DFT results

In the lab, NaNbO3 (Pm-3m) shows a = 3.949 Å (cubic perovskite). In the lab, NaNbO3 (lueshite, Pbcm) shows a density of 4.575 g/cm³ (X-ray density). With PBE, we obtain for sodium niobate (NaNbO₃) (Pm3̄m) a density of 4.337 g/cm³, a mean distance to the nearest neighbour of 2.151 Å, a lattice constant a of 3.974 Å and a shortest distance from Nb to another atom of 1.987 Å.
Measurements on CaZrO3 (perovskite type, Pnma) find a density of 4.621 g/cm³ (X-ray cell volume). With PBE, we obtain for calcium zirconate (CaZrO₃) (R3̄) a density of 4.263 g/cm³, a mean distance to the nearest neighbour of 2.114 Å, a lattice constant a of 5.612 Å, a lattice constant c of 15.36 Å and a shortest distance from Zr to another atom of 2.058 Å.
When FeSi (P213) is measured, the density is 6.17 g/cm³. When FeSi (Pm-3m) is measured, a = 2.77 Å (film, X-ray diffraction). With PBEsol, we obtain for iron monosilicide (FeSi) (Pm3̄m) a density of 6.849 g/cm³, a mean distance to the nearest neighbour of 2.364 Å, a lattice constant a of 2.730 Å and a mean distance from the Fe site to its 8 nearest neighbours of 2.364 Å.
Experiment gives ScP (Fm-3m) a density of 3.28 g/cm³ (X-ray) and a = 5.313 Å (NaCl type, powder). With PBE, we obtain for rock-salt scandium phosphide (Fm3̄m) a density of 3.359 g/cm³, a mean distance to the nearest neighbour of 2.658 Å, a lattice constant a of 5.315 Å and a mean distance from the Sc site to its 6 nearest neighbours of 2.658 Å.
With PBEsol, we obtain for Tl₄AsF (R3̄m) a density of 9.899 g/cm³, a mean distance to the nearest neighbour of 2.692 Å, a lattice constant a of 5.369 Å, a lattice constant c of 18.37 Å and a mean distance from the Tl site to its first shell of neighbours of 3.094 Å.
In experiments on Cu2As2O7 (monoclinic), the density is 4.67 g/cm³. With PBE, we obtain for Cu2As2O7 (C2/m) a density of 4.403 g/cm³, a mean distance to the nearest neighbour of 1.754 Å, a lattice constant a of 7.575 Å, a lattice constant b of 8.363 Å, a lattice constant c of 5.038 Å and a β of the conventional cell of 113.2 °.
In the lab, unstrained ErS (Fm-3m) shows a density of 8.38 g/cm³. Calculations on erbium monosulfide (ErS) (F4̄3m) (-2.25% isotropic strain within the (001) plane) with PBE yield a density of 5.567 g/cm³, a mean distance to the nearest neighbour of 2.685 Å, a shortest distance from Er to its first shell of neighbours of 2.685 Å, a longest distance from Er to its first shell of neighbours of 2.685 Å and a strain normal to the (001) plane of 3.311 %.
Measurements on BaTiO3 (phase not stated) find a density of 6.02 g/cm³ (with 0.45 wt% Fe2O3). With PBEsol, we obtain for BTO (BaTiO₃) (P6₃/mmc) a density of 5.393 g/cm³, a mean distance to the nearest neighbour of 2.144 Å, a lattice constant a of 5.740 Å, a lattice constant c of 5.033 Å and a mean distance from the Ti site to its 6 nearest neighbours of 1.962 Å.
Calculations on Fe₂CoMn (Imm2) with PBE (remark: doubtful) yield a density of 9.081 g/cm³, a mean distance to the nearest neighbour of 2.415 Å, a lattice constant a of 2.461 Å, a lattice constant b of 7.821 Å, a lattice constant c of 4.286 Å and a mean distance from the Mn site to its 12 nearest neighbours of 2.443 Å.
In experiments on Si (Fd-3m), the density is 2.33 g/cm³ (bulk) and a = 5.431 Å (diamond cubic, 300 K). With PBE, we obtain for diamond cubic silicon (Fd3̄m) a density of 2.282 g/cm³, a mean distance to the nearest neighbour of 2.368 Å, a lattice constant a of 5.468 Å and a mean distance from the Si site to its 4 nearest neighbours of 2.368 Å.
Calculations on NbSn3S8 (Pm) with rev-vdW-DF2 yield a density of 4.321 g/cm³, a mean distance to the nearest neighbour of 2.528 Å, a lattice constant a of 6.436 Å, a lattice constant b of 3.623 Å, a lattice constant c of 11.63 Å and a β of the conventional cell of 90.26 °.
Experiment gives TiGe (orthorhombic, Pmm2) a density of 5.86 g/cm³. With PBE, we obtain for TiGe (F-43m) a density of 4.013 g/cm³, a mean distance to the nearest neighbour of 2.530 Å, a lattice constant a of 5.843 Å and a mean distance from the Ti site to its 4 nearest neighbours of 2.530 Å.
With rev-vdW-DF2, we obtain for GeMoCSn (R3m) a density of 6.868 g/cm³, a mean distance to the nearest neighbour of 2.238 Å, a lattice constant a of 3.127 Å, a lattice constant c of 25.64 Å and a mean distance from the Mo site to its 3 nearest neighbours of 2.026 Å.
Calculations on Nb2WMoO8 (C2/m) with PBE yield a density of 7.065 g/cm³, a mean distance to the nearest neighbour of 2.007 Å, a lattice constant a of 9.937 Å, a lattice constant b of 5.647 Å, a lattice constant c of 4.973 Å and a β of the conventional cell of 90.34 °.
With r2SCAN, we obtain for AsTe (P6₃/mmc) (B4-type starting model) a density of 5.339 g/cm³, a mean distance to the nearest neighbour of 2.872 Å, a lattice constant a of 4.975 Å, a lattice constant c of 5.877 Å and a shortest distance from Te to another atom of 2.872 Å.
With r2SCAN, we obtain for HfZr4Se10 (R-3m) a density of 6.585 g/cm³, a mean distance to the nearest neighbour of 2.678 Å, a lattice constant a of 5.007 Å, a lattice constant c of 46.45 Å and a mean distance from the Se site to its 4 nearest neighbours of 2.860 Å.
Experimentally, NbRu (P4/mmm) has a = 3, c = 3.38 Å (diffraction). Calculations on NbRu (P4/mmm) with PBEsol yield a density of 10.40 g/cm³, a mean distance to the nearest neighbour of 2.727 Å, a lattice constant a of 3.028 Å, a lattice constant c of 3.378 Å and a shortest distance from Ru to another atom of 2.727 Å.
With PBE, we obtain for ordered CdS₀.₅Se₀.₅ (P3m1) a density of 4.994 g/cm³, a mean distance to the nearest neighbour of 2.608 Å, a lattice constant a of 4.289 Å, a lattice constant c of 14.02 Å and a mean distance from the Cd site to its 4 nearest neighbours of 2.628 Å.
Calculations on ordered SnSe₀.₅Te₀.₅ (R3̄m) with PBE yield a density of 6.126 g/cm³, a mean distance to the nearest neighbour of 3.078 Å, a lattice constant a of 4.402 Å, a lattice constant c of 21.51 Å and a mean distance from the Sn site to its 6 nearest neighbours of 3.112 Å.
With rev-vdW-DF2, we obtain for TaWTe₄ (P6̄m2) a density of 9.154 g/cm³, a mean distance to the nearest neighbour of 2.775 Å, a lattice constant a of 3.618 Å, a lattice constant c of 14.01 Å and a mean distance from the Ta site to its 6 nearest neighbours of 2.795 Å.
Calculations on CaSrTi₂O₆ (P4mm) with PBEsol yield a density of 4.547 g/cm³, a mean distance to the nearest neighbour of 2.032 Å, a lattice constant a of 3.861 Å, a lattice constant c of 7.824 Å and a mean distance from the Ca site to its 12 nearest neighbours of 2.730 Å.
When Ti0.5Zr0.5O2 (orthorhombic, Pbcn) is measured, the density is 5.15 g/cm³ (theoretical density from unit cell). Calculations on ordered Ti₀.₅Zr₀.₅O₂ (Pc) with PBEsol yield a density of 5.180 g/cm³, a mean distance to the nearest neighbour of 1.912 Å, a lattice constant a of 4.951 Å, a lattice constant b of 4.956 Å, a lattice constant c of 5.341 Å and a β of the conventional cell of 96.43 °.
With PBE, we obtain for Ta2W2CN3 (P3m1) a density of 15.40 g/cm³, a mean distance to the nearest neighbour of 2.180 Å, a lattice constant a of 2.949 Å, a lattice constant c of 11.21 Å and a mean distance from the W site to its 6 nearest neighbours of 2.180 Å.
With PBEsol, we obtain for ZrSi₅C₅Sn (P3m1) a density of 4.364 g/cm³, a mean distance to the nearest neighbour of 1.970 Å, a lattice constant a of 3.159 Å, a lattice constant c of 18.08 Å and a mean distance from the Zr site to its 4 nearest neighbours of 2.791 Å.